DFT-PBEsol run on (100) Co3Ag surface (Pmmn, No. 59), 8.2 Å thin film finished: surface energy = 1.91 J/m^2
AM05 run on HgZnS2 (P3m1), (11-20) surface, 5.9 Å film (remark: doubtful: it includes the strain energy of another functional's geometry) finished: surface energy = 0.29 J/m^2
DFT-PBE run on HgTe (mercuric telluride) (F-43m, No. 216), (110)-oriented surface, 9.2 Å thin film finished: CBM depth below vacuum = 3.77 eV; vs measured: HgTe (F-43m): electron affinity = 5.5 eV
DFT-PBE run on TaNb3As6P2 (Cm, No. 8) finished: cell volume per atom = 17.9 Å3/atom
DFT (LDA) run on MgCdSSe (P3m1) finished: theoretical energy gap = 1.35 eV
RPBE run on K2AlF5 (P4/mmm) finished: theoretical energy gap = 6.23 eV
DFT-PBE run on CoCuAl (F-43m), (110) surface, 9.8 Å film finished: surface energy = 0.38 J/m^2
vdW-DF2 run on In2O3 (indium(III) oxide) (C2/m, No. 12), (001)-oriented surface, 19.8 Å thin film finished: ionization potential (IP) = 6.75 eV; vs measured: In2O3 (Ia-3): ionisation energy = 8.15 eV
HSEsol run on SrBiO2I (Cmcm, No. 63) finished: theoretical energy gap = 3.78 eV
DFT-PBEsol run on TiTaGe2Si2 (C2) finished: mean density of states in a window of roughly ±0.2 eV centred on E_F = 0.283 states/eV per atom
DFT-PBEsol run on Al3GaP2As2 (Pm, No. 6) finished: cell volume per atom = 21.6 Å3/atom
MACE-MPA-0 (machine-learned potential) run on monoclinic KO3Cl (P21/m, No. 11) finished: cell volume per atom = 19.1 Å3/atom; vs measured: volume = 17.05 Å³/atom (diffraction)
DFT (LDA) run on SnPt2S2Te3Se, 2D slab finished: formation energy from the elements = -0.32 eV atom⁻¹
DFT-PBE run on (0001) Ir2ZnSi2 surface (P-3m1, No. 164), 5.5 Å thin film finished: workfunction = 5.05 eV
RPBE run on CuAu-ordered Ga2SbAs (P-4m2) finished: theoretical energy gap = 0.00 eV; vs measured: GaAs0.5Sb0.5 (alloy, F-43m): band gap = 0.81 eV
DFT (LDA) run on WIrO6 (P4/mmm), neutral W-on-Ir antisite, 32-atom cell, from the pure elements (remark: doubtful: it includes the strain energy of another functional's geometry) finished: defect formation energy = -6.64 eV
DFT (r2SCAN) run on diamond cubic Si (Fd-3m), (001) surface, 9.5 Å film, hydrogen-capped finished: ionization potential (IP) = 5.26 eV
PET-OMat-S (machine-learned potential) run on Al4PAsSb2 (P1, No. 1), neutral Sb-on-P antisite defect (Sb_{P}), relative to the pure elements, supercell of 32 atoms finished: defect formation energy = 0.70 eV
DFT-PBEsol run on InGa2Sb2As (P3m1, No. 156) finished: formation energy from the elements = -0.10 eV atom⁻¹
DFT-PBEsol run on Sb2Se3 (antimony triselenide), As substituting for Se (As_{Se}) (site 2 of 3) in a sheet, 8.33% As substitution (remark: doubtful) finished: workfunction = 5.00 eV
DFT (LDA) run on HfZr2Se6 (P-31m, No. 162), 2D slab, 1L nanosheet finished: ionization potential (IP) = 5.81 eV
DFT-PBEsol run on (111) L12 Pt3Al surface, 4.5 Å thin film finished: mean distance to the closest neighbouring atom = 2.633 angstrom, height difference between the highest and lowest nuclei in the film = 2.212 angstrom, shortest interatomic distance d_min = 2.633 angstrom
DFT-PBE run on (100) SrBiO2Br surface (Cmcm, No. 63), 8.8 Å thin film finished: theoretical lowest direct bandgap = 1.322 eV
hybrid DFT (HSE06) run on Ga5PAs4 (Cm, No. 8), neutral As-site vacancy (V_{As}) (site 4 of 4), 30-atom host supercell finished: net μ_spin per cell = 1 Bohr magnetons, maximum local spin moment = 0.136 Bohr magnetons